Benchmark for C40 TaSi2

Lattice thermal conductivity at 300 K. Calculations give 20 W/(m K) with r2SCAN. In the lab it is 0.38 W/(cm K), or 38 W/(m K) (thermal conductivity, hexagonal).

C33. Calculations give 511.3 GPa with HSE06, 494 GPa with r2SCAN, 530.4 GPa with HSEsol, 391 GPa with PET-OMAD-S (machine-learned potential), 460.9 GPa with PBE, 411.1 GPa with PET-OMat-S (machine-learned potential) and 488.3 GPa with PBEsol. In the lab it is 467.7 GPa (resonant ultrasound spectroscopy) and 476.7 GPa (at room temperature, by resonant ultrasound spectroscopy).

Plasma energy. Calculations give 3.65 eV with r2SCAN, 3.65 eV with r2SCAN, from the Fermi surface and 3.5 eV with PBEsol + SOC. Experiment gives 2.6 eV (Drude fit to optical constants).

Shear modulus. Calculations give 128.6 GPa with PET-OMat-S (machine-learned potential), 165.8 GPa with HSEsol, 159.4 GPa with HSE06, 150.9 GPa with PBEsol, 143.4 GPa with PBE, 157 GPa with r2SCAN, 127.2 GPa with PET-OMAD-S (machine-learned potential) and 160 GPa with r2SCAN+rVV10. Experiment gives 151 GPa (295 K, resonant ultrasound spectroscopy).

Thermal expansion at 300 K. Calculations give 7.2 10⁻⁶/K with r2SCAN. In the lab it is 8.8 10⁻⁶/K (298 K).

Volume. Calculations give 14.81 Å³/atom with optB88-vdW, 14.08 Å³/atom with LDA, 14.35 Å³/atom with PBE0, 14.38 Å³/atom with HSE06, 14.66 Å³/atom with PBE, 14.27 Å³/atom with SCAN, 14.43 Å³/atom with WC, 14.32 Å³/atom with PBEsol, 14.33 Å³/atom with OFR2, 14.81 Å³/atom with revPBE, 14.41 Å³/atom with r2SCAN, 14.34 Å³/atom with r2SCAN+rVV10, 14.23 Å³/atom with PET-MAD-S 1.6 (machine-learned potential) and 14.3 Å³/atom with r2SCAN+D4. Experiment gives 14.47 Å³/atom (diffraction).